VPtRbF₆ [Imma, #74] by PBE+U → maximum local spin moment 1.850 μ_B
CrBr3 [R-3], -1.5% biaxial strain in the (0001) plane by DFT (LDA) → maximum local spin moment 2.737 μ_B; vs expt.: unstrained CrBr3 (rhombohedral layered, R-3): ordered moment = 2.74 μB (for Cr, 6 K, neutron powder diffraction)
FeLa₂LiO₆ [R-3, #148], +2.4% (0001) biaxial strain by WC+U → maximum local spin moment 2.727 μ_B
Ti₂MoHfO₈ [Pmmm, #47] by revTPSS → maximum local spin moment 1.600 μ_B
Fe₂SrP₄O₁₄ [P-1, #2], in the ferromagnetic phase by DFT-PBE → maximum local spin moment 4.670 μ_B
La2ScRuO6 [P4/mmm], at 6 GPa by DFT-PBEsol (remark: doubtful) → maximum local spin moment 0.411 μ_B
BaNiP2O7 [P-1] by PBE+U → maximum local spin moment 1.810 μ_B
TlMn₂Mo₄O₁₇ [P-3m1, #164] by PBE+U → maximum local spin moment 2.820 μ_B
Ga₂Cu₄Eu [I4/mcm, #140] by PBE+U → maximum local spin moment 6.740 μ_B
ZrFe₂PbO₆ [R3, #146] by DFT-PBEsol → maximum local spin moment 3.704 μ_B
FeTlNa₂F₆ [P2₁/c, #14] by DFT-r2SCAN → maximum local spin moment 4.290 μ_B
MnNa₆Cl₈ [Fm-3m, #225] by PBE0 → maximum local spin moment 4.488 μ_B
Zn₃Mn₉O₁₆ [C2, #5] by DFT-r2SCAN → maximum local spin moment 4.430 μ_B
AlNiLa₂O₆ [P4/mmm, #123], under 5 GPa pressure by DFT-PBE → maximum local spin moment 0.336 μ_B
vanadium(IV) selenide, 2D sheet by DFT-HSE06 (remark: doubtful: the run may have ended in a false, metastable or unconverged electronic or spin state) → maximum local spin moment 1.540 μ_B
TaFeBa₄O₈ [Cmmm, #65] by DFT-r2SCAN → maximum local spin moment 4.120 μ_B
Ni₂SrBa₂O₆ [I4/mmm, #139] by DFT-r2SCAN → maximum local spin moment 1.040 μ_B
Mn₂GdBaO₅ [P4/mmm, #123] by PBE+U → maximum local spin moment 6.820 μ_B
ferric fluoride [Pm-3m, #221] by DFT (LDA) → maximum local spin moment 4.072 μ_B; vs expt.: FeF3 (Fd-3m): ordered moment = 3.32 μB (for Fe, by neutron scattering)
LiZnCoF6 [P42nm] by PBE+U → maximum local spin moment 3.270 μ_B
Fe₂AgF₇ [C2/c, #15] by DFT-r2SCAN → maximum local spin moment 4.240 μ_B
V2InO5 [Pmmn] by DFT-r2SCAN → maximum local spin moment 1.470 μ_B
clinopyroxene FeCaSi₂O₆, -2.25% uniaxial deformation along [001] by DFT-r2SCAN → maximum local spin moment 3.678 μ_B, strain energy E_s 3.074 meV atom⁻¹, uniaxial stress (tension positive) -3.898 GPa
neodymium oxysulphide [P-3m1, #164] by DFT-PBEsol → maximum local spin moment 2.823 μ_B